DFT results

At the DFT (LDA) level, LaYIn2O6 (space group P4/mmm) shows a calculated electronic band gap of 1.64 eV.
At the DFT-PBEsol level, ScInAl2As4 (space group P3m1, No. 156) shows a calculated electronic band gap of 0.55 eV.
At the PBE0@PBE level, beta-germanium nitride (starting from the P63 structure) shows a calculated electronic band gap of 4.05 eV.
At the DFT-r2SCAN level, In5P3As2 (space group Cm) (+2.4% uniaxial strain along [010], other dimensions held) shows a calculated electronic band gap of 0.45 eV. In the lab, In5P3As2 (alloy, F-43m) shows a band gap of 0.93 eV (film, 4 K, photoluminescence).
At the DFT-PBEsol level, corundum-type In2O3 (space group R-3c) shows a calculated electronic band gap of 1.15 eV. Experiment gives it a band gap of 3.0 eV (corundum type, approximate).
At the DFT-PBE level, Hf3Sn3N8 (space group P-6, No. 174) shows a calculated electronic band gap of 1.06 eV.
At the DFT-PBE level, ordered Hf0.5Ti0.5TaN2 (space group P2/m, No. 10) shows a calculated electronic band gap of 0.00 eV.
According to PBE0@PBE, Ga2PAs (space group P3m1) (on the lattice of Al2PAs) has a calculated electronic band gap of 2.22 eV. As measured, unstrained GaP0.5As0.5 (alloy, F-43m) has a band gap of 2.05 eV.
According to DFT-PBEsol, Bi3Sb2Te5 (space group R-3m, No. 166) (+2% uniaxial strain parallel to [0001]) has a calculated electronic band gap of 0.00 eV.
According to DFT-PBE, BaCaTi2O6 (space group Cm) (on the lattice of BaSrTi2O6) has a calculated electronic band gap of 2.27 eV.
At the DFT-HSE06 level, ordered Rb0.5K0.5Cl (space group P4/mmm, No. 123) (+1.5% [100] uniaxial strain, lateral dimensions fixed) shows a calculated electronic band gap of 6.14 eV.
According to DFT-PBEsol, B2 rubidium iodide (+2% (001) biaxial strain) has a calculated electronic band gap of 3.24 eV. Experimentally, unstrained RbI (rocksalt, Fm-3m) has a band gap of 6.1 eV.